| crystal | space group | system | functional | remark | result | measured |
|---|---|---|---|---|---|---|
| tetragonal K<sub>2</sub>MnCl<sub>4</sub>Br<sub>2</sub> | I4/mmm, #139 | - | DFT-HSE06 | - | a-axis lattice constant 7.101 angstrom; c-axis lattice parameter 10.12 angstrom; ρ<sub>calc</sub> 2.830 g/cm³; mean nearest-neighbour (NN) spacing 2.599 angstrom | - |
| tetragonal TaMo<sub>2</sub>WN<sub>2</sub> | P4mm, #99 | - | DFT-r2SCAN | - | a-axis lattice constant 3.060 angstrom; c-axis lattice parameter 7.773 angstrom; ρ<sub>calc</sub> 13.34 g/cm³; mean nearest-neighbour (NN) spacing 2.163 angstrom; mean interatomic distance between tungsten and its 5 nearest neighbouring atoms 2.196 angstrom | - |
| rhombohedral CdGaSbTe | R3m, #160 | +1.5% (0001) biaxial strain | DFT-r2SCAN | - | a-axis lattice constant 4.512 angstrom; c-axis lattice parameter 22.15 angstrom; ρ<sub>calc</sub> 5.504 g/cm³; mean nearest-neighbour (NN) spacing 2.719 angstrom; minimum first-shell coordination distance d<sub>min</sub> of Te 2.679 angstrom; largest Te–ligand distance in the first coordination shell 2.835 angstrom | - |
| tetragonal NiCu<sub>2</sub>In | P4/mmm, #123 | - | DFT-r2SCAN | - | a-axis lattice constant 3.707 angstrom; c-axis lattice parameter 3.900 angstrom; ρ<sub>calc</sub> 9.316 g/cm³; mean nearest-neighbour (NN) spacing 2.621 angstrom | - |
| orthorhombic nickel arsenide sulfide | Pmn2<sub>1</sub>, #31 | - | DFT-r2SCAN | - | a-axis lattice constant 3.557 angstrom; unit cell dimension b 4.686 angstrom; c-axis lattice parameter 5.641 angstrom; ρ<sub>calc</sub> 5.852 g/cm³; mean nearest-neighbour (NN) spacing 2.302 angstrom | NiAsS (gersdorffite, P213): density = 5.9 g/cm³ (average for mineral) |
| tetragonal V<sub>2</sub>Al | I4/mmm, #139 | - | DFT-r2SCAN | - | a-axis lattice constant 3.110 angstrom; c-axis lattice parameter 8.699 angstrom; ρ<sub>calc</sub> 5.088 g/cm³; mean nearest-neighbour (NN) spacing 2.563 angstrom | - |
| K2CuAuO4 | Amm2 | - | DFT-HSE06 | doubtful: two programs disagree under PBEsol | a-axis lattice constant 5.704 angstrom; unit cell dimension b 4.465 angstrom | - |
| orthorhombic BaSrZnAs<sub>2</sub> | Cmc2<sub>1</sub>, #36 | - | DFT-PBEsol | - | a-axis lattice constant 4.377 angstrom; unit cell dimension b 16.90 angstrom; c-axis lattice parameter 7.517 angstrom; ρ<sub>calc</sub> 5.258 g/cm³; mean nearest-neighbour (NN) spacing 2.804 angstrom | - |
| tetragonal Fr<sub>2</sub>RhF<sub>5</sub> | P4/mmm, #123 | - | DFT-r2SCAN | - | a-axis lattice constant 6.753 angstrom; c-axis lattice parameter 4.063 angstrom; ρ<sub>calc</sub> 5.771 g/cm³; mean nearest-neighbour (NN) spacing 2.282 angstrom; minimum first-shell coordination distance d<sub>min</sub> of Rh 1.980 angstrom; largest Rh–ligand distance in the first coordination shell 2.031 angstrom | - |
| trigonal KYS<sub>2</sub> | P-3m1, #164 | - | DFT-r2SCAN | - | a-axis lattice constant 4.008 angstrom; c-axis lattice parameter 7.555 angstrom; ρ<sub>calc</sub> 3.035 g/cm³; mean nearest-neighbour (NN) spacing 2.883 angstrom; mean interatomic distance between sulfur and its 3 nearest neighbouring atoms 2.766 angstrom | - |
| trigonal Ti<sub>2</sub>MoC<sub>2</sub>Si | P3m1, #156 | - | DFT-r2SCAN | - | a-axis lattice constant 3.059 angstrom; c-axis lattice parameter 17.68 angstrom; ρ<sub>calc</sub> 5.650 g/cm³; mean nearest-neighbour (NN) spacing 2.201 angstrom | - |
| tetragonal dimercury difluoride | I4/mmm, #139 | - | r2SCAN+rVV10 | - | a-axis lattice constant 3.592 angstrom; ρ<sub>calc</sub> 10.26 g/cm³ | a = 3.673, c = 10.884 Å, density = 8.73 g/cm³ (given as specific gravity) |
| CaSnSeO6 | P312 | - | DFT-r2SCAN | - | a-axis lattice constant 5.119 angstrom; c-axis lattice parameter 5.000 angstrom; ρ<sub>calc</sub> 4.885 g/cm³; mean nearest-neighbour (NN) spacing 1.903 angstrom | - |
| triclinic divanadium pentoxide | P-1, #2 | uniaxial strain ε = +2% along [100] | rVV10 | doubtful | a-axis lattice constant 4.368 angstrom; minimum first-shell coordination distance d<sub>min</sub> of O 1.599 angstrom | - |
| cyclohexasulfur (elemental sulfur) | - | - | HSE06+D3 | - | a-axis lattice constant 10.92 angstrom; c-axis lattice parameter 4.539 angstrom; ρ<sub>calc</sub> 2.045 g/cm³; mean nearest-neighbour (NN) spacing 2.044 angstrom; minimum first-shell coordination distance d<sub>min</sub> of S 2.044 angstrom; largest S–ligand distance in the first coordination shell 2.044 angstrom | a = 10.818, c = 4.28 Å (rhombohedral, S6 rings, 298 K, X-ray diffraction), density = 2.14 g/cm³ (epsilon rhombohedral (S6 rings)) |
| MoN | P63/mmc | +1.5% uniaxial strain along [0001] | DFT-r2SCAN | - | a-axis lattice constant 2.835 angstrom; c-axis lattice parameter 11.57 angstrom; ρ<sub>calc</sub> 9.071 g/cm³; mean nearest-neighbour (NN) spacing 2.164 angstrom; minimum first-shell coordination distance d<sub>min</sub> of Mo 2.143 angstrom; largest Mo–ligand distance in the first coordination shell 2.226 angstrom | unstrained MoN (hexagonal): density = 9.18 g/cm³ (theoretical (full) density) |
| tetragonal LaY<sub>2</sub>In<sub>3</sub> | P4/mmm, #123 | - | DFT-PBEsol | - | a-axis lattice constant 3.749 angstrom; c-axis lattice parameter 11.42 angstrom; ρ<sub>calc</sub> 6.838 g/cm³; mean nearest-neighbour (NN) spacing 3.234 angstrom | - |
| orthorhombic PdAu<sub>2</sub>Ga | Fmmm, #69 | - | DFT-r2SCAN | - | a-axis lattice constant 7.781 angstrom; unit cell dimension b 7.955 angstrom; c-axis lattice parameter 8.424 angstrom; ρ<sub>calc</sub> 14.52 g/cm³; mean nearest-neighbour (NN) spacing 2.608 angstrom | - |
| monoclinic B<sub>5</sub>P<sub>2</sub>AsBi<sub>2</sub> | C2, #5 | at 10 GPa | DFT-r2SCAN | - | a-axis lattice constant 10.76 angstrom; unit cell dimension b 4.835 angstrom; c-axis lattice parameter 7.607 angstrom; ρ<sub>calc</sub> 7.190 g/cm³; mean nearest-neighbour (NN) spacing 2.008 angstrom; minimum first-shell coordination distance d<sub>min</sub> of Bi 2.266 angstrom | - |
| orthorhombic AuC<sub>2</sub>N<sub>3</sub> | Cmcm, #63 | -2.4% (001) biaxial strain | HSE06+D3 | - | a-axis lattice constant 3.466 angstrom; unit cell dimension b 6.027 angstrom; c-axis lattice parameter 16.70 angstrom; ρ<sub>calc</sub> 5.007 g/cm³; mean nearest-neighbour (NN) spacing 1.312 angstrom; minimum first-shell coordination distance d<sub>min</sub> of Au 1.956 angstrom | - |
| orthorhombic Ta<sub>2</sub>NiIrPt<sub>2</sub>Zn<sub>2</sub> | C222, #21 | +0.8% (001) biaxial strain | DFT-r2SCAN | - | a-axis lattice constant 5.669 angstrom; unit cell dimension b 7.450 angstrom; c-axis lattice parameter 5.590 angstrom; ρ<sub>calc</sub> 15.95 g/cm³; mean nearest-neighbour (NN) spacing 2.709 angstrom; minimum first-shell coordination distance d<sub>min</sub> of Pt 2.699 angstrom | - |
| Ca3CdO4 | Pmmm | -1.5% biaxial strain in the (001) plane | DFT-r2SCAN | - | a-axis lattice constant 3.330 angstrom; unit cell dimension b 4.702 angstrom; c-axis lattice parameter 6.786 angstrom; ρ<sub>calc</sub> 4.635 g/cm³; mean nearest-neighbour (NN) spacing 2.351 angstrom; minimum first-shell coordination distance d<sub>min</sub> of O 2.351 angstrom | - |
| monoclinic plumbous chloride | P2<sub>1</sub>/m, #11 | - | DFT-HSE06 | - | a-axis lattice constant 5.566 angstrom; unit cell dimension b 4.560 angstrom; c-axis lattice parameter 7.573 angstrom; ρ<sub>calc</sub> 5.068 g/cm³; mean nearest-neighbour (NN) spacing 2.890 angstrom; angle β between the conventional lattice vectors a and c 108.5 deg | PbCl2 (cotunnite, Pnma): density = 5.8 g/cm³ (298 K) |
| half-Heusler TiPtGe | F-43m, #216 | uniaxial strain ε = +1% along [111] | DFT-r2SCAN | - | a-axis lattice constant 5.959 angstrom; ρ<sub>calc</sub> 9.908 g/cm³; mean nearest-neighbour (NN) spacing 2.576 angstrom; minimum first-shell coordination distance d<sub>min</sub> of Ge 2.577 angstrom; largest Ge–ligand distance in the first coordination shell 2.592 angstrom; mean strain normal to the load axis -0.271 % | unstrained TiPtGe (F-43m): a = 5.935 Å (powder, diffraction) |